A neutral Ir vacancy (next to 1 Al, 4 Be and 3 Ga) in Be2Ir4GaAl in R-3m (32-atom cell) was studied in DFT-r2SCAN, where its DOS within ~0.4 eV of EF equals 0.309 states/eV per atom.
the orthorhombic AgAs₂(001) surface in Pnnm (9.1 Å thick film) was studied in PET-OMAD-S (machine-learned potential), where its surface energy equals 0.63 J m-2.
PdPt3S4 in Fmmm was studied in r2SCAN+rVV10, where its volume equals 18.5 A^3/atom.
The Rb_Ba defect in cubic BaSrNiWO₆ in F4̄3m (1 in every 4 substituted) was studied in DFT-PBEsol, where its net spin magnetization integrated over the cell equals 6.997 μ_B and its maximum local spin moment equals 1.397 μ_B.
Within PBE+D3(BJ), WMo2S4Se2 in Cm (remark: doubtful) is found to have an average electron effective mass of 0.57 m_0.
the α-NbPd₃(100) surface (7.9 Å thick film) was studied in DFT-r2SCAN (remark: doubtful: it includes the strain energy of another functional's geometry), where its surface energy equals 2.22 J m-2.
rhombohedral MnFeCo₆Si₈ in R3 was studied in DFT (LDA) (remark: doubtful: it includes the strain energy of another functional's geometry), where its enthalpy of mixing ΔH_mix from the R3 end members FeCo₃Si₄ and MnCo₃Si₄ equals 0.932 meV atom⁻¹.
the tetragonal Li₃Ag₂(110) surface in P4/mmm (4.5 Å thick film) was studied in PBE+D4 (remark: doubtful), where its DOS within ~0.2 eV of EF equals 0.293 states/eV per atom.
Within DFT-PBE, the Ge_Al defect (site 1 of 6) in monoclinic GaAl₃As₄ in Pm (with 16.7% germanium) is found to have a calculated gap between the highest occupied and lowest unoccupied levels of 0.000 eV.
tetragonal RuPdZnPb in P4mm was studied in DFT-PBEsol, where its enthalpy of formation equals 0.03 eV/atom.
the monoclinic LiAgF₄(001) surface in P2₁/c (12.1 Å thick film) was studied in HSE06@PBE, where its calculated Eg equals 2.69 eV.
the monoclinic HfGeO₄(001) surface in P2/c (9.9 Å thick film) was studied in WC, where its electron affinity (EA) equals 2.99 eV.
monoclinic Sn₃PtSe₇S in Cm was studied in DFT-PBE (remark: doubtful: it includes the strain energy of another functional's geometry), where its enthalpy of formation equals -0.35 eV/atom.
the monoclinic InAl₂AsBi₂(010) surface in Cm (8.9 Å thick film) was studied in DFT-r2SCAN, where its surface energy equals 0.44 J m-2.
Within DFT-HSE06, a neutral Sb vacancy (site 1 of 2) in GeSb2S2Te2 in R3m (28-atom cell) (remark: doubtful) is found to have a net spin magnetization integrated over the cell of 0.000 μ_B and a maximum local spin moment of 0.000 μ_B.
Within PET-OMat-S (machine-learned potential), the Al_Mg× defect in tetragonal MgAl₂ in I4/mmm (27-atom cell, Mg-rich growth conditions) is found to have a defect formation enthalpy ΔHf of 0.02 eV.
rhombohedral In₄AlP₅ in R3m was studied in PET-MAD-S 1.6 (machine-learned potential), where its lowest Γ-point phonon frequency excluding acoustic modes (imaginary reported as negative) equals 40.19 1/cm.
Within WC, orthorhombic PtSn₄ in Ccce (remark: doubtful: it includes the strain energy of another functional's geometry) is found to have an enthalpy of formation of -0.32 eV/atom.
Within rev-vdW-DF2, monoclinic Sn₂ZrTiS₈ in P2/m is found to have a DOS within ~0.4 eV of EF of 0.171 states/eV per atom.
Within WC, the orthorhombic Ta₂O₅(010) surface in Cmmm (19.5 Å thick film) (remark: doubtful: it includes the strain energy of another functional's geometry) is found to have a surface energy of 0.79 J m-2.
the hexagonal HfMoP(101̄0) surface in P6̄2m (17.8 Å thick film) was studied in DFT-PBEsol, where its average nearest-neighbor distance ⟨dNN⟩ equals 2.540 Å, its height difference between the highest and lowest nuclei in the film equals 16.32 Å and its separation of the closest pair of atoms equals 2.400 Å.
Experiment gives HfTiO4 (Pbcn) a density of 7.21 g/cm³. Within DFT-PBE, HfTiO4 in P21/m is found to have an a-axis length of 6.036 Å, a cell parameter along the b axis of 3.632 Å, a c lattice constant of 6.983 Å, a density ρ of 6.798 g/cm^3, an average nearest-neighbor distance ⟨dNN⟩ of 1.914 Å and a lattice parameter β (conventional cell) of 112.1 degrees.
A film with its surfaces parallel to the (112̄0) planes of SrPbCl₄ (thickness ≈ 8 Å, indexed as {110} in the underlying cubic cell, Ge substituted for the outermost Pb) was studied in PBE0@PBE, where its calculated lowest direct bandgap equals 5.361 eV.
Within DFT-PBEsol, the (0001) surface of hexagonal diamond Sn in P63/mmc (11.3 Å film, hydrogen-capped) is found to have a workfunction of 4.45 eV.
Measurements on bulk SiO2 (P42/mnm) find an optical gap of 8.75 eV (single crystal, 290 K, optical absorption threshold). Within PBE0@PBE, the rutile-type SiO₂(100) surface (16.9 Å thick film) is found to have a calculated Eg of 7.27 eV.
Within PET-MAD-S 1.6 (machine-learned potential), the Vac_P× defect in CuPt-ordered Ga₂PAs (28-atom supercell, elemental reference states) is found to have a defect formation enthalpy ΔHf of 3.74 eV.
Within PBEsol+D3, Ge substituting for Al in InGa2AlO6 in R3 (1 in 4) (remark: doubtful: it includes the strain energy of another functional's geometry) is found to have a ΔE_sub of 4.92 eV.
The Ag_Cu defect in B2 CuPd in Pm3̄m (1 in every 16 substituted) was studied in DFT-PBEsol, where its ΔE_sub equals 0.50 eV.
the T′-La₂CuO₄(100) surface in I4/mmm (9.9 Å thick film) was studied in optB88-vdW (remark: doubtful: it includes the strain energy of another functional's geometry), where its surface energy equals 1.24 J m-2.
Within DFT-r2SCAN, the rhombohedral FePd(112̄0) surface in R3̄m (9.5 Å thick film) is found to have a calculated Eg of 0.00 eV.
tetragonal CoNiCdGe in P4mm was studied in MACE-MPA-0 (machine-learned potential), where its C44 equals 60.54 GPa, its isotropic Poisson ratio (VRH) equals 0.334, its longitudinal sound velocity vl (polycrystalline) equals 4.639 km s⁻¹, its transverse wave speed cT in a polycrystalline solid equals 2.317 km s⁻¹ and its Debye characteristic temperature from elastic data equals 323.0 K.
Within LAK, the Liᵢ× defect in tetragonal Hf₃ZrO₈ in I4̄2m (24-atom supercell, elemental reference states) (remark: doubtful: it includes the strain energy of another functional's geometry) is found to have a defect formation enthalpy ΔHf of 1.96 eV.